Task: estimate the WC result for Ga5AlP4As2 in P3m1, trigonal.
Answer: formation energy -0.23 eV/atom

Task: estimate the SevenNet-0 (machine-learned potential) result for Sc2Mn3Fe in R-3m, rhombohedral.
Answer: formation energy -0.22 eV/atom

Task: estimate the DFT-LDA result for CsNa2As in R3m (remark: doubtful: it includes the strain energy of another functional's geometry).
Answer: formation energy -0.37 eV/atom

Q: What does DFT-LDA give for Sr2HfAlO6 in Fm-3m, cubic?
A: The formation energy is -3.61 eV/atom.

Task: estimate the PET-OMat-S (machine-learned potential) result for InGaAlN3 in Pmm2, orthorhombic.
Answer: formation energy -0.59 eV/atom

Task: estimate the MACE-MPA-0 (machine-learned potential) result for CaCuPtSi2 in I-4m2, tetragonal.
Answer: formation energy -0.68 eV/atom

Q: What does DFT (PBEsol) give for Al5Ga in Cmmm?
A: The formation energy is 0.01 eV/atom.

Q: What does r2SCAN meta-GGA give for CaZrH6 in Fm-3m, cubic?
A: The formation energy is -0.08 eV/atom.

Task: estimate the optPBE-vdW result for Ba6PtAg in Amm2.
Answer: formation energy -0.35 eV/atom

Q: What does DFT (PBEsol) give for IrGe in P213?
A: The formation energy is -0.19 eV/atom.
When IrGe (Pnma) is measured, the formation enthalpy is -0.343 eV per atom (by direct synthesis calorimetry).

Q: What does HSE06 hybrid DFT give for ZrRhAg2 in I4/mmm, tetragonal?
A: The formation energy is -0.41 eV/atom.

Task: estimate the DFT (PBEsol) result for Rb2HgGeSe4 in I-42m, tetragonal.
Answer: formation energy -0.69 eV/atom

Q: What does r2SCAN+D4 give for InGa3P2Bi2 in Amm2 (remark: doubtful: it includes the strain energy of another functional's geometry)?
A: The formation energy is -0.10 eV/atom.

Task: estimate the HSE06+D3(BJ) result for TlIn3H4S4 in P1, triclinic.
Answer: formation energy -0.37 eV/atom

Q: What does r2SCAN meta-GGA give for Ba2Zn in Amm2, orthorhombic?
A: The formation energy is -0.06 eV/atom.

Task: estimate the HSE06 hybrid DFT result for Fe10SiGe in C2/m, monoclinic (remark: doubtful).
Answer: formation energy -0.13 eV/atom